DFT results

With r2SCAN, we obtain for Fe3Ni3SbAs2 in P-62m, hexagonal (remark: not the ground state) a theoretical bandgap of 0.0 eV. With HSE06, we obtain for Na2La4Ta2S11O in P1, triclinic (under 6 GPa pressure) a theoretical bandgap of 2.0 eV. Calculations on La2PdCu in P4/mmm, tetragonal with optB88-vdW yield a theoretical bandgap of 0.0 eV. With OFR2, we obtain for AgSn3 in R-3m, rhombohedral a theoretical bandgap of 0.0 eV. Calculations on Cd5HgO6 in C2/m, monoclinic with HSE06 (remark: doubtful) yield a theoretical bandgap of 0.3 eV. Calculations on InSbTeO6 in P312, trigonal with r2SCAN0 yield a theoretical bandgap of 2.9 eV. With HSE06, we obtain for lead diselenide in Pa-3, cubic (+2.4% (111) biaxial strain) a theoretical bandgap of 1.0 eV. With PBEsol, we obtain for WNb2 in P-1 a theoretical bandgap of 0.0 eV. With PBEsol, we obtain for CsGaAsH in P3m1 a theoretical bandgap of 0.9 eV. With DD-RSH-CAM, we obtain for In2Al2PAs3 in P3m1 (-2.4% biaxial strain in the (10-10) plane) a theoretical bandgap of 1.7 eV. With r2SCAN+D3(BJ), we obtain for HfSnS4 in Cm a theoretical bandgap of 1.5 eV. With MGGAC, we obtain for Cu2CdSiSe2Te2 in C2, monoclinic a theoretical bandgap of 1.3 eV. With SOGGA, we obtain for Ge7C in Amm2 (-1.6% biaxial strain in the (001) plane) a theoretical bandgap of 0.0 eV. Calculations on TiRhBi in F-43m, cubic with HSE06 yield a theoretical bandgap of 1.3 eV. In the lab, Cd0.5Ca0.5O (alloy, Fm-3m) shows an optical gap of 2.83 eV. With PBE0-1/3, we obtain for CaCdO2 in P4/mmm a theoretical bandgap of 3.2 eV. Calculations on Ni3N in P6322 with PBEsol yield a theoretical bandgap of 0.0 eV. With PBEsol0, we obtain for ZrTi2Pt3Si3 in P3m1, trigonal (+2% (0001) biaxial strain) a theoretical bandgap of 2.3 eV. With PBEsol, we obtain for Co2NiGa3 in P4/mmm, tetragonal a theoretical bandgap of 0.0 eV. Calculations on Mg2TeSe in P4/mmm with r2SCAN yield a theoretical bandgap of 1.3 eV. Calculations on Sc2SbBi in P63/mmc (+1.5% biaxial strain in the (0001) plane) with HSE06 yield a theoretical bandgap of 0.0 eV. With N12, we obtain for Al4NP2As in Cm, monoclinic (with the lattice vectors of Ga4NP2As) a theoretical bandgap of 0.3 eV. Calculations on Bi4As2Se3 in P-3m1, trigonal (uniaxial strain ε = -1% along [1-100]) with optB86b-vdW yield a theoretical bandgap of 0.4 eV. With PBE0, we obtain for Zn6SSe2Te3 in P3m1, trigonal a theoretical bandgap of 2.1 eV. Calculations on Nb3Cu2 in I4/mmm, tetragonal with HSEsol yield a theoretical bandgap of 0.0 eV. With HSE06, we obtain for BSi2P in I-42d, tetragonal (under 4 GPa pressure) a theoretical bandgap of 0.9 eV. Calculations on Zn3Te2O in Cmc21, orthorhombic with PBEsol yield a theoretical bandgap of 0.5 eV. With MS2, we obtain for rock salt tantalum monoxide (with the lattice vectors of TaC) a theoretical bandgap of 0.0 eV. With HSE06, we obtain for V8Au in I4/mmm, tetragonal (under biaxial strain of +2% in the (001) plane, other dimensions fixed) a theoretical bandgap of 0.0 eV. With HLE17, we obtain for BaSeBr in Immm (-1.5% uniaxial strain along [010]) a theoretical bandgap of 2.1 eV. When CuAlS2 (I-42d) is measured, the band gap is 3.49 eV (300 K, optical). With evGW@r2SCAN, we obtain for copper aluminum disulfide in P63/mmc, hexagonal a theoretical bandgap of 2.6 eV. In the lab, unstrained AgAlS2 (chalcopyrite, I-42d) shows a band gap of 3.13 eV. Calculations on chalcopyrite silver aluminum sulfide in I-42d, tetragonal (+2.4% (001) biaxial strain) with PBEsol yield a theoretical bandgap of 1.8 eV. With r2SCAN, we obtain for ZnBeSe2 in I-42d, tetragonal a theoretical bandgap of 3.2 eV.